Task: estimate the MACE-MPA-0 (machine-learned potential) result for MgHg2 (I4/mmm).
Answer: volume per atom 22.5 Å3/atom
Measurements on MgHg2 (I4/mmm) find a volume of 21.60 Å³/atom (diffraction).

Task: estimate the DFT-LDA result for Br₃Cs₂I₃Mg₂ (Pm).
Answer: calculated E_gap 3.32 eV

Q: What does r2SCAN meta-GGA give for vanadium at the Ti position (site 2 of 2) in HfSi₈TaTi₂ (Pm) (1 in 4)?
A: The density of states N(E) averaged over approximately EF ± 0.4 eV is 0.378 states/eV per atom.

Task: estimate the DFT-LDA result for the (0 0 1) surface of cotunnite-type CaF₂ (10.4 Å film).
Answer: electron affinity χ 1.44 eV

Task: estimate the HSE03 result for a freestanding sheet of Bi₂GeSe₄ (R3m) (2 layers).
Answer: calculated E_gap 0.00 eV

Task: estimate the PET-OMat-S (machine-learned potential) result for vanadium at the Nb position in NbSe₃TeW (P3m1) (1 in 4) (remark: doubtful: it includes the strain energy of another functional's geometry).
Answer: substitutional energy 0.30 eV

Q: What does DFT-LDA give for Pb substituting for In in InGaSe2 (R3m) (1 in 7) (remark: doubtful)?
A: The total magnetic moment per cell is 0.440 Bohr magnetons and the maximum site-projected spin moment is 0.121 Bohr magnetons.

Q: What does DFT (PBEsol) give for the (0 0 1) surface of Au₂Ti (I4/mmm) (12.7 Å film)?
A: The surface formation energy is 1.95 J/m².

Task: estimate the DFT (PBE) result for Ge₄Pd₃Pt (Pm).
Answer: density of states N(E) averaged over approximately EF ± 0.4 eV 0.301 states/eV per atom

Q: What does vdW-DF-C09 give for In3Ga2N5 (Cm)?
A: The ΔEf is -0.38 eV/atom.

Q: What does MACE-MPA-0+D3(BJ) (machine-learned potential) give for ordered W₀.₅Mo₀.₅Te₂ (Cm) (remark: without LO-TO splitting)?
A: The highest-frequency Γ mode without LO–TO splitting is 243 cm^-1.

Q: What does PBE+D3(BJ) give for Bi at the S position (Bi_S) (next to 3 Mo) in HfMoS₄ (P6̄m2) (2.78% Bi)?
A: The cell parameter a is 3.341 Å, the c-axis lattice parameter is 11.99 Å, the mean distance between the dopant and its 3 nearest neighbours is 2.890 Å and the relative change in mean atomic volume is 0.708 %.

Task: estimate the r2SCAN meta-GGA result for a neutral vacant Nb site (Va_Nb) in C₂MoNb (P3̄m1) (36-atom cell).
Answer: density of states N(E) averaged over approximately EF ± 0.4 eV 0.553 states/eV per atom

Q: What does PET-OMat-S (machine-learned potential) give for AsIn₄NP₂ (R3m) (remark: without LO-TO splitting)?
A: The highest-frequency Γ mode without LO–TO splitting is 477 cm^-1.

Q: What does DFT (PBEsol) give for AgCu₃O₂ (Cmce)?
A: The calculated E_gap is 0.41 eV.

Q: What does PBE+D3(BJ) give for PtSe₄Sn (C2/m)?
A: The mean interlayer d-spacing is 5.486 Å.

Q: What does PET-OMAD-S+D3(BJ) (machine-learned potential) give for NbScSi₂ (Pmn2₁)?
A: The lowest q = 0 optical phonon frequency ν_opt (minus sign if imaginary) is 149.4 cm^-1.

Task: estimate the HSEsol result for Cl substituting for O (site 3 of 10) in YScSiO5 (C2) (1 in 20).
Answer: calculated widest gap in the density of states around EF 5.071 eV, calculated energy separation between the highest filled and lowest empty states 1.214 eV, total magnetic moment per cell 1 Bohr magnetons and maximum site-projected spin moment 0.446 Bohr magnetons

Task: estimate the WC result for the (112̄0) surface of hcp Lu (8.6 Å film).
Answer: density of states N(E) averaged over approximately EF ± 0.2 eV 1.891 states/eV per atom

Task: estimate the PET-OMAD-S (machine-learned potential) result for Hf₂O₈TiZr (P4̄2m) (remark: doubtful: the cell and its end members may not have kept one structure).
Answer: HfZrO₄–HfTiO₄ mixing energy (Pban endmembers as reference) -10.20 meV/atom

Q: What does revPBE give for CoIrMn₂Si₂ (Pmc2₁) (remark: doubtful: it includes the strain energy of another functional's geometry)?
A: The ΔEf is -0.38 eV/atom.

Q: What does PBE+D3(BJ) give for ordered TaS₀.₅Se₁.₅ (R3m)?
A: The volume per atom is 20.6 Å3/atom.

Q: What does DFT (PBE) give for ordered MgS₀.₅Te₀.₅ (P6̄m2)?
A: The volume per atom is 22.3 Å3/atom.

Q: What does vdW-DF2 give for the (0 1 0) surface of CoGeNiSi (Pmc2₁) (5.8 Å film) (remark: doubtful: it includes the strain energy of another functional's geometry)?
A: The surface formation energy is 1.57 J/m².

Task: estimate the DFT (PBE) result for a (112̄0) thin film of CrNaSe₂ (about 8 Å thick (on the ordered crystal's own axes)).
Answer: maximum site-projected spin moment 2.876 Bohr magnetons

Task: estimate the DFT (PBEsol) result for Ni₃Sn₂ (Pnma).
Answer: ΔEf -0.32 eV/atom
Experimentally, Ni3Sn2 (γ) has a formation enthalpy of -192.3 kJ/mol, or -0.3986 eV/atom.

Q: What does BLYP give for the (1 0 0) surface of Fe₆Mn (C2/m) (8.7 Å film)?
A: The work function φ is 3.65 eV.

Task: estimate the HSE06 hybrid DFT result for ordered Ge₀.₃Si₀.₇ (Imm2).
Answer: calculated E_gap 1.07 eV
In experiments on Ge0.3Si0.7 (alloy, amorphous), the optical gap is 1.5 eV (film, hydrogenated (a-Si1-xGex:H)).

Q: What does RPBE give for neutral antisite Te on the Se sublattice (Te_Se) (3-fold site) in a sheet of GeSb₂Se₂Te₂ (28-atom cell, from the pure elements) (remark: doubtful: it includes the strain energy of another functional's geometry)?
A: The E_form is 0.05 eV.

Task: estimate the PBE+D3(BJ) result for Bi₂S₆SbY (Cm).
Answer: volume per atom 24.9 Å3/atom

Task: estimate the DFT-LDA result for a freestanding sheet of SSnTe (P3m1) (4 layers).
Answer: density of states N(E) averaged over approximately EF ± 0.2 eV 0.357 states/eV per atom

Q: What does WC give for the (1 0 0) surface of ordered Hf₀.₅Ti₀.₅O₂ (C2/m) (15.2 Å film) (remark: doubtful: it includes the strain energy of another functional's geometry)?
A: The surface formation energy is 1.12 J/m².